DFT results

Crystal, Symmetry, System, observed, Theory, Remark, Result
CaMgP2Se6, R3, "sheet, 4 layers", -, r2SCAN+rVV10, -, harmonic mean of the directional hole effective masses 0.866 m₀
MnTl₂Cl₂Br₄, I4/mmm, -, -, DFT (PBEsol), doubtful, harmonic mean of the directional hole effective masses 0.946 m₀
Cd₂Mg₂S₃Te, R3m, -, -, r2SCAN+rVV10, -, harmonic mean of the directional hole effective masses 0.476 m₀
ReTe₂ (rhenium telluride), P-1, "two-dimensional structure, number of layers: 2", -, r2SCAN+D3(BJ), -, harmonic mean of the directional hole effective masses 1.212 m₀
TlCdCrCl₆ (thallium cadmium chromium chloride), P312, -, -, r2SCAN+rVV10, -, harmonic mean of the directional hole effective masses 5.049 m₀; maximum local spin moment 2.821 μB
Cs2Ga2P2O, C2/m, -, -, WC, -, harmonic mean of the directional hole effective masses 1.555 m₀
InAlSe3, R3m, -, -, LDA+SOC, -, harmonic mean of the directional hole effective masses 0.545 m₀
Tl₂S₂Te, Cmc2₁, -, -, r2SCAN meta-GGA, doubtful, harmonic mean of the directional hole effective masses 1.138 m₀
GaAl₅In₂Te₃SeS₄, Cm, -, -, DFT-LDA, -, harmonic mean of the directional hole effective masses 0.303 m₀
S, C222₁, -, -, rev-vdW-DF2, -, harmonic mean of the directional hole effective masses 1.021 m₀
K₃NaAg₂SbBi, Pm, -, -, DFT (PBEsol), -, harmonic mean of the directional hole effective masses 0.993 m₀; G_Hill 9.47 GPa; modulus of elasticity (Hill average) 24.44 GPa; highest Gamma-point phonon wavenumber of the calculated cell 189.9 1/cm; ΔE_mix vs. Amm2 Na₄Ag₂SbBi and Amm2 K₄Ag₂SbBi 11.24 meV atom⁻¹; VRH Poisson's ratio 0.290
HgBe₃Te₂S₂, Cmm2, -, -, HSE06 hybrid DFT, -, harmonic mean of the directional hole effective masses 0.275 m₀; G_Hill 34.33 GPa; modulus of elasticity (Hill average) 87.75 GPa; ΔE_mix vs. P-43m Be₃HgTe₄ and P-43m Be₃HgS₄ 79.44 meV atom⁻¹; VRH Poisson's ratio 0.278; polycrystalline P-wave velocity 4.535 km s⁻¹
AlLaGeO₅, C2/c, -, -, OFR2, -, harmonic mean of the directional hole effective masses 2.596 m₀
Mg6STe4Se, C2, -, -, r2SCAN meta-GGA, doubtful, harmonic mean of the directional hole effective masses 0.579 m₀
CsNa₂TaS₄ (cesium sodium tantalum sulfide), I-42m, -, -, r2SCAN meta-GGA, doubtful, harmonic mean of the directional hole effective masses 2.187 m₀
Sr₈N₄O, F-43m, -, -, mBEEF, -, harmonic mean of the directional hole effective masses 0.836 m₀
SrPb2Zr3F18, Immm, -, -, r2SCAN meta-GGA, doubtful, harmonic mean of the directional hole effective masses 1.142 m₀
AlPTe₂Se₂, P1, -, -, WC, doubtful: it relaxed to a cell whose proportions differ from the given one's by over 8%, harmonic mean of the directional hole effective masses 0.503 m₀
pyrochlore Sc2Si2O7, Fd-3m, -, "Sc2Si2O7 (beta (type C), C2/m): Young's modulus = 229 GPa (ceramic, 300 K, nanoindentation)", r2SCAN meta-GGA, -, harmonic mean of the directional hole effective masses 1.408 m₀; G_Hill 164.6 GPa; modulus of elasticity (Hill average) 409.7 GPa; C11 533.2 GPa; C12 135.0 GPa; C44 144.8 GPa
NaLiTe (sodium lithium telluride), P4/nmm, -, -, r2SCAN+rVV10, -, harmonic mean of the directional hole effective masses 0.521 m₀
Ga₄Ag₄Se₇S, P1, -, -, HSE06 hybrid DFT, -, harmonic mean of the directional hole effective masses 0.344 m₀; ΔE_mix vs. Pna21 AgGaS₂ and Pna21 AgGaSe₂ 1.377 meV atom⁻¹
ZnCu₂SiSSe₃, Cm, -, -, r2SCAN+rVV10, -, harmonic mean of the directional hole effective masses 0.388 m₀
HgCd₃Se₂S₂, Amm2, -, -, r2SCAN meta-GGA, -, harmonic mean of the directional hole effective masses 0.203 m₀; G_Hill 15.40 GPa; modulus of elasticity (Hill average) 42.32 GPa; ΔE_mix vs. Amm2 Cd₃HgS₄ and Amm2 Cd₃HgSe₄ 5.597 meV atom⁻¹; VRH Poisson's ratio 0.373; polycrystalline P-wave velocity 3.635 km s⁻¹
Sb₂SSeI₂, Pm, "two-dimensional structure, number of layers: 3", -, PBEsol+D3(BJ), -, harmonic mean of the directional hole effective masses 1.363 m₀